{"compound": "Ni2GeS4", "space_group": "Fd-3m", "system": "-3% (001) biaxial strain", "method": "DFT (PBEsol)", "D(E) averaged from about 0.4 eV below to about 0.4 eV above EF [states/eV per atom]": 0.629, "mean biaxial stress (tension positive) [GPa]": -1.183}
{"compound": "C6H9FO4", "space_group": "P212121", "measured": "volume = 8.98 Å³/atom (150 K, diffraction)", "method": "rVV10", "volume [A^3/atom]": 9}
{"compound": "Pd5AuBi4", "space_group": "Immm", "system": "+0.75% shear strain between [010] and [001]", "method": "r2SCAN meta-GGA", "D(E) averaged from about 0.2 eV below to about 0.2 eV above EF [states/eV per atom]": 0.444, "strain energy Es [meV atom⁻¹]": 0.054, "shear stress component [GPa]": 0.106}
{"compound": "Sr2Pd4Si3", "space_group": "I-4m2", "method": "r2SCAN meta-GGA", "volume [A^3/atom]": 20}
{"compound": "ScRuZn5", "space_group": "P4/mmm", "system": "+2.4% (001) biaxial strain", "method": "DFT (PBEsol)", "volume [A^3/atom]": 16}
{"compound": "C2N2Te3", "space_group": "Pnma", "method": "rVV10", "Hill shear modulus [GPa]": 6.90, "VRH Young's modulus [GPa]": 17.77, "isotropic Poisson ratio (VRH)": 0.289}
{"compound": "TiBi2ScO6", "space_group": "R3", "system": "at the lattice parameters of TiBi2FeO6", "method": "DFT (PBEsol)", "⟨dNN⟩ [angstrom]": 2.053, "Sc-site bond length averaged over the 6 nearest neighbours [angstrom]": 2.078}
{"compound": "Zr2Ta3NbN2", "space_group": "P4mm", "system": "-1.6% biaxial strain in the (001) plane", "method": "r2SCAN meta-GGA", "D(E) averaged from about 0.2 eV below to about 0.2 eV above EF [states/eV per atom]": 0.615, "strain energy Es [meV atom⁻¹]": 8.058, "mean biaxial stress (tension positive) [GPa]": -5.419}
{"compound": "CrCo2", "space_group": "Cmcm", "system": "ε_biax = +2% in the (001) plane, all other strains zero", "method": "PET-OMat-S (machine-learned potential)", "strain energy Es [meV atom⁻¹]": 12.93, "mean biaxial stress (tension positive) [GPa]": 9.376}
{"compound": "PbTiGeO5", "space_group": "C2/c", "method": "r2SCAN meta-GGA", "median photon energy of the optical transitions [eV]": 6.571}
{"compound": "RuGa2Al6", "space_group": "P-62m", "method": "HSE03+SOC", "D(E) averaged from about 0.2 eV below to about 0.2 eV above EF [states/eV per atom]": 0.232}
{"compound": "Sn3Pb3Se2Te4", "space_group": "Cm", "method": "r²SCAN+rVV10", "Pb-site bond length averaged over the 6 nearest neighbours [angstrom]": 3.188}
{"compound": "ordered Mg0.5Zn0.5Te", "space_group": "Pmn21", "method": "HSE06 hybrid DFT", "unit cell dimension a [angstrom]": 4.440, "lattice parameter b [angstrom]": 8.939, "length of lattice vector c [angstrom]": 6.301, "ρ [g/cc]": 4.580, "⟨dNN⟩ [angstrom]": 2.692, "minimum first-shell distance around Zn [angstrom]": 2.664}
{"compound": "PbH3BrClF", "space_group": "Pnma", "method": "HSE06+D3(BJ)", "calculated direct band gap [eV]": 4.017, "directional harmonic mean hole mass ⟨1/mh*⟩⁻¹ [mₑ]": 2.480}
{"compound": "BaCeCo2O6", "space_group": "P4/mmm", "method": "optPBE-vdW", "remark": "doubtful", "max. atomic spin moment ms [Bohr magnetons]": 0.743}
{"compound": "TaNbAu8Ag2", "space_group": "P4/mmm", "method": "DFT (PBEsol)", "D(E) averaged from about 0.4 eV below to about 0.4 eV above EF [states/eV per atom]": 0.465}